First-principles data

Formula & Symmetry & Case & experimental value & Method & Remark & VBM depth below vacuum [eV] \\
\hline
C$_{30}$H$_{28}$Co$_{2}$N$_{6}$O$_{10}$ & P-1 & (10-1) face, H (out of C$_{3}$H$_{3}$) termination above O (out of CNO), half a layer of H, H, O, H (out of CH), N (out of CNO), O (out of C$_{2}$O), CoH (out of CoHN$_{2}$), CH (out of C$_{3}$H$_{3}$), C$_{2}$O (out of C$_{2}$H$_{3}$O), 2 C, CH (out of CH$_{2}$) and C, from the bulk band edges & - & hybrid DFT (HSE06) & - & 5.4 \\
RhSrTeO$_{6}$ & P-31c & (0001) face, half a layer of Sr termination above 3 O, from the bulk band edges & - & hybrid DFT (HSE06) & - & 4.6 \\
Bi$_{4}$Sr$_{8}$OF$_{2}$ & I4/mmm & (103) face, SrO termination above Sr, from the bulk band edges & - & hybrid DFT (HSE06) & - & 2.3 \\
2H-GaS & - & (0001) face, S termination above Ga, from the bulk band edges & GaS (P63/mmc): ionisation energy = 6.5 eV (ultraviolet photoemission in ultrahigh vacuum) & hybrid DFT (HSE06) & - & 6.1 \\
β-CrAsO$_{4}$ & - & (110) face, O (out of 3 O) termination above 2 O (out of 3 O) and O, from the bulk band edges & - & hybrid DFT (HSE06) & - & 8.5 \\
PtP2O7 & P21/c & (010) surface, ending in half a plane of Pt over O, from the bulk band edges & - & hybrid DFT (HSE06) & - & 8.5 \\
AlInZn$_{3}$O$_{6}$ & R3m & (11-20) face, AlInZn3O6 termination above AlInZn3O6, from the bulk band edges & - & hybrid DFT (HSE06) & - & 6.9 \\
DyK$_{3}$As$_{2}$S$_{8}$ & C2/c & (010) face, half a layer of K termination above KS$_{2}$, from the bulk band edges & - & hybrid DFT (HSE06) & 4f levels left out & 5.2 \\
Mg$_{2}$OS & Pmmn & (101) face, S termination above MgO, from the bulk band edges & - & DFT (r2SCAN) & - & 6.3 \\
Cu$_{3}$PSe$_{3}$S & Cm & (010) face, CuSe termination above CuSe, from the bulk band edges & - & DFT (r2SCAN) & - & 5.5 \\
SrSi$_{7}$N$_{10}$ & Pc & (010) face, N termination above Sr, 2 Si and 2 N, from the bulk band edges & - & DFT (r2SCAN) & - & 5.3 \\
HgCN$_{2}$ & P2$_{1}$/c & (011) face, Hg termination above N, C and N, from the bulk band edges & - & hybrid DFT (HSE06) & - & 6.4 \\
TmRbS$_{2}$ & R-3m & (10-11) face, half a layer of Rb termination above S, from the bulk band edges & - & r2SCAN+rVV10 & 4f levels left out & 4.5 \\
GaS$_{2}$ & P-1 & (10-1) face, S termination above Ga, from the bulk band edges & - & hybrid DFT (HSE06) & - & 6.5 \\
HfLa$_{2}$O$_{5}$ & Pnma & (001) face, O termination above La, from the bulk band edges & - & DFT (r2SCAN) & - & 5.4 \\
rock-salt BaO & Fm-3m & (110) face, half a layer of BaO termination above BaO, from the bulk band edges & BaO (Fm-3m): ionisation energy = 5 eV (photoemission threshold) & hybrid DFT (HSE06) & - & 3.8 \\
Mg2ZnO3 & P-3m1 & (10-11) surface, ending in half a plane of Zn over O, from the bulk band edges & - & DFT (r2SCAN) & - & 5.3 \\
C$_{2}$H$_{4}$LiO$_{5}$P & P2$_{1}$/c & (010) face, H termination above Li, from the bulk band edges & - & hybrid DFT (HSE06) & - & 8.0 \\
LiSbF$_{4}$ & P2$_{1}$3 & (110) face, SbF termination above F, from the bulk band edges & - & DFT (r2SCAN) & - & 7.8 \\
In3AlO6 & R-3 & (10-11) surface, ending in half a plane of In over O and O, from the bulk band edges & - & DFT (r2SCAN) & - & 6.3 \\
kermesite (Sb$_{2}$OS$_{2}$) & P-1 & (10-1) face, S termination above S and 2 Sb, from the bulk band edges & - & hybrid DFT (HSE06) & - & 5.6 \\
MgGeAs$_{2}$ & I-42d & (101) face, half a layer of As termination above Mg, from the bulk band edges & - & DFT (r2SCAN) & - & 4.7 \\
Cs$_{3}$B$_{12}$H$_{12}$Br & R-3m & (01-12) face, half a layer of Cs termination above 2 H, from the bulk band edges & - & DFT (r2SCAN) & - & 5.6 \\
tetragonal NbO$_{5}$P & - & (001) face, O (out of NbO) termination above Nb (out of NbO) and 4 O, from the bulk band edges & - & hybrid DFT (HSE06) & - & 10.2 \\